## YZr2Zn (space group #99)
PBEsol results
remark: without LO-TO splitting
highest optical phonon frequency at Γ: 180 cm⁻¹

## Sc2HfIr3 (space group #123)
PBEsol results
remark: without LO-TO splitting
highest optical phonon frequency at Γ: 314 cm⁻¹

## Ta2WTiC4 (space group #119)
PBEsol results
remark: without LO-TO splitting
highest optical phonon frequency at Γ: 661 cm⁻¹

## Ti5Ru (space group P4/mmm)
SevenNet-0 (machine-learned potential) results
remark: doubtful: it relaxed to a cell whose proportions differ from the given one's by over 8%; without LO-TO splitting
highest optical phonon frequency at Γ: 215 cm⁻¹

## CdHg4Te5 (space group #119)
Stillinger-Weber (force field) results
remark: without LO-TO splitting
highest optical phonon frequency at Γ: 193 cm⁻¹
expt.: Hg0.8Cd0.2Te (alloy, F-43m): highest zone-centre phonon = 153.7 cm⁻¹ (film, 30 K, far-infrared reflectivity)

## Ag6Al (space group #148)
LDA results
remark: without LO-TO splitting
highest optical phonon frequency at Γ: 217 cm⁻¹

## Ni3AuSb8 (space group #148)
PBEsol results
remark: without LO-TO splitting
highest optical phonon frequency at Γ: 239 cm⁻¹

## MgW4Ir5 (space group P4/mmm)
PET-OMAD-S (machine-learned potential) results
remark: without LO-TO splitting
highest optical phonon frequency at Γ: 292 cm⁻¹

## ZnIn2Se4 (space group #156)
PET-OMat-S+D3(BJ) (machine-learned potential) results
remark: without LO-TO splitting
highest optical phonon frequency at Γ: 234 cm⁻¹

## BiSeI (space group #11)
PET-OMat-S+D3(BJ) (machine-learned potential) results
remark: without LO-TO splitting
highest optical phonon frequency at Γ: 176 cm⁻¹
expt.: BiSeI (Pnma): highest zone-centre phonon = 181 cm⁻¹ (film, Raman)

## Sc2ZrIn (space group #119)
MACE-MPA-0 (machine-learned potential) results
remark: without LO-TO splitting
highest optical phonon frequency at Γ: 189 cm⁻¹

## SrRh2SiAs (space group I4mm)
SevenNet-0 (machine-learned potential) results
remark: without LO-TO splitting
highest optical phonon frequency at Γ: 298 cm⁻¹

## AuSn5P4 (space group #139)
PET-MAD-S 1.6 (machine-learned potential) results
remark: without LO-TO splitting
highest optical phonon frequency at Γ: 241 cm⁻¹

## Pt2GeSn (space group #59)
PBEsol results
remark: without LO-TO splitting
highest optical phonon frequency at Γ: 221 cm⁻¹

## SrScSn (space group P4/nmm)
PET-OMAD-S (machine-learned potential) results
remark: without LO-TO splitting
highest optical phonon frequency at Γ: 205 cm⁻¹

## MgHgZnTe3 (space group #8)
PBEsol results
remark: without LO-TO splitting
highest optical phonon frequency at Γ: 253 cm⁻¹

## In2Ga3P4As (space group #8)
PET-OMat-S (machine-learned potential) results
remark: without LO-TO splitting
highest optical phonon frequency at Γ: 348 cm⁻¹

## TiRhAs (space group #216)
SevenNet-0 (machine-learned potential) results
remark: without LO-TO splitting
highest optical phonon frequency at Γ: 198 cm⁻¹

## Sr8N4O (space group F-43m)
vdW-DF-cx results
remark: without LO-TO splitting
highest optical phonon frequency at Γ: 438 cm⁻¹

## W4Mn (space group I4/m)
SevenNet-0 (machine-learned potential) results
remark: without LO-TO splitting
highest optical phonon frequency at Γ: 236 cm⁻¹

## BaMgAuZn (space group #160)
PET-OMat-S (machine-learned potential) results
remark: without LO-TO splitting
highest optical phonon frequency at Γ: 257 cm⁻¹

## HfPdCuIn (space group #216)
PET-OMAD-S (machine-learned potential) results
remark: without LO-TO splitting
highest optical phonon frequency at Γ: 160 cm⁻¹

## Sc4Ru3Co (space group I4/mmm)
PBEsol results
remark: without LO-TO splitting
highest optical phonon frequency at Γ: 307 cm⁻¹

## Ag2GaBS4 (space group #82)
PET-MAD-S 1.6 (machine-learned potential) results
remark: without LO-TO splitting
highest optical phonon frequency at Γ: 583 cm⁻¹